Calculated properties

We ran DFT (PBEsol) on Au3Zn3Ga2 in Amm2, orthorhombic (lattice fixed to that of Cd3Zn3Ga2) (remark: doubtful) and found that its density of states within about 0.2 eV of the Fermi level is 0.264 states/eV per atom. We ran PET-OMat-S (machine-learned potential) on TlCuTiN2 in P-4m2 (remark: without LO-TO splitting) and found that its highest zone-center phonon frequency is 494 cm-1. We ran DFT (PBE) on CdZn3S2Se2 in P3m1 (-1.2% biaxial strain in the (0001) plane) (remark: without LO-TO splitting) and found that its highest zone-center phonon frequency is 308 cm-1. When Se (P3221) is measured, the volume is 26.10 Å³/atom (diffraction). We ran PBE+D3(BJ) on trigonal selenium in P3221, trigonal and found that its volume is 24.2 Å³/atom. We ran DFT (PBE) on KLi6Sc in R-3m, rhombohedral and found that its density of states within about 0.2 eV of the Fermi level is 0.939 states/eV per atom. When BaCdAsF in P4/nmm, tetragonal is calculated with SevenNet-l3i5+D3(BJ) (machine-learned potential), the volume is 23.2 Å³/atom. When LiMn2InTe4 in I-42m, tetragonal is calculated with rSCAN, the largest spin moment on one atom is 4.303 μB. When HfZrSi2O8 in Immm, orthorhombic is calculated with DFT (r2SCAN), the density is 6.163 g/cm³, the mean distance to the nearest neighbour is 1.846 Å, the lattice constant a is 5.918 Å, the lattice constant b is 6.331 Å, the lattice constant c is 6.528 Å and the mean distance from the Zr site to its 6 nearest neighbours is 2.071 Å. We ran DFT (PBE) on MgCdSe2 in P3m1, trigonal (P3m1 chemical order, 25% hetero-pairs) and found that its volume is 28.4 Å³/atom. When a 2D sheet of Sb2Se3 (antimony selenide) is calculated with PBE+SOC, the electron affinity is 5.05 eV. Experiment gives InN (P63mc) a volume of 15.39 Å³/atom (diffraction). We ran DFT (PBEsol) on rock salt indium nitride and found that its volume is 12.5 Å³/atom. When GeSi4 in R3m, rhombohedral (+3% [0001] uniaxial strain, lateral dimensions fixed) is calculated with Tersoff (force field), the energy relative to the unstrained cell is 10.26 meV/atom and the uniaxial stress, positive in tension is 5.236 GPa.